r2SCAN gives La$_{2}$FeCoCGe$_{2}$(010) surface [Cm, monoclinic] (8.0 Å thick film) (remark: doubtful: it includes the strain energy of another functional's geometry) a γ$_{surf}$ of 1.69 J m⁻². HSE06+D3(BJ) predicts that a 2D slab of Hf$_{3}$Se$_{2}$ [I4/mmm, tetragonal] (2 monolayers) (remark: doubtful) has a vacuum work function of 3.87 eV. HSE12 gives the (110) surface of AgCu3 [P4/mmm] (7.6 Å film) (remark: doubtful) a vacuum work function of 4.21 eV. PBEsol gives SnSeTe [C2, monoclinic] a strong-absorption onset (α = 10 μm⁻¹) of 0.870 eV, a reflectivity at 589 nm of 53.77 %, an index of refraction at 589 nm of 2.739, an absorption index k at 589 nm of 3.117, an index of refraction at 193 nm of 1.297 and an absorption index k at 193 nm of 1.903. PBEsol gives B3PAsSb [Cm] an electron band mass of 0.29 mₑ. As measured, SrTeV2O8 (P-1) has a volume of 14.86 Å³/atom (293 K, diffraction). r2SCAN gives SrTeV2O8 [C2/m] a cell volume per atom of 15.6 Å3/atom. PBEsol gives the (010) surface of B4NP2As [Cm] (7.6 Å film) a γ$_{surf}$ of 0.44 J m⁻². LC-ωPBE predicts that Sb replacing P (site 2 of 3) in Ga$_{4}$NP$_{3}$ [R3m, rhombohedral] (1/12 substitution) has a calculated HOMO-LUMO gap of 0.000 eV.